Calculated properties

Measurements on FeKNaO10Si4 (P-1) find a volume of 13.80 Å³/atom (diffraction). Calculations on fenaksite (FeKNaO₁₀Si₄) with r²SCAN+U yield an average volume per atom of 13.8 Å3/atom.

With r²SCAN+rVV10, we obtain for Ni₃Rb₂Te₄ [Fmmm, #69] an average volume per atom of 28.4 Å3/atom.

With r2SCAN, we obtain for AlGa₄ [P4/mmm, #123] an average volume per atom of 19.1 Å3/atom.

Calculations on NiRu₄Sc₅ [P4/mmm, #123] with r2SCAN yield an average volume per atom of 16.1 Å3/atom.